Simulation summary

Li2O8V3W in C2/c was studied in PBE+U, where its atomic volume equals 11.3 Å^3/atom. Within PBEsol, HfSi8Ti7 in Fmmm (under biaxial strain of +3% in the (100) plane) is found to have an atomic volume of 15.0 Å^3/atom. Within PBE, hexagonal close-packed Ru is found to have an atomic volume of 13.8 Å^3/atom. In the lab, Ru (P63/mmc) shows a volume of 13.57 Å³/atom (diffraction). NbTi3Si2Ge2 in Pmmm was studied in LDA, where its atomic volume equals 15.0 Å^3/atom. Within r2SCAN, GeO4Sn in Cmmm (ε_[010] = -0.75%, uniaxial) is found to have an atomic volume of 10.7 Å^3/atom. Within PET-OMAD-S (machine-learned potential), zinc-blende AlAs in F-43m is found to have an atomic volume of 22.9 Å^3/atom. In experiments on it, the volume is 22.67 Å³/atom (diffraction). Mg2O3Zn in C2/m (under biaxial strain of -3% in the (001) plane) was studied in PBEsol, where its atomic volume equals 9.1 Å^3/atom. Bi2CoAlO6 in Pmm2 (-1.6% biaxial strain in the (001) plane) was studied in rev-vdW-DF2 (remark: not the ground state), where its atomic volume equals 12.5 Å^3/atom. Within LDA, Ge2Ni2Sr in I4/mmm is found to have an atomic volume of 16.8 Å^3/atom. Pb4STe3 in Pm was studied in PBEsol, where its atomic volume equals 31.6 Å^3/atom. Within PBE, CuPt-ordered InGaSb2 in R3m (at 3 GPa) is found to have an atomic volume of 31.0 Å^3/atom. Within PBE, Ga2InN3 in Cm (under biaxial strain of +2% in the (100) plane) is found to have an atomic volume of 13.5 Å^3/atom.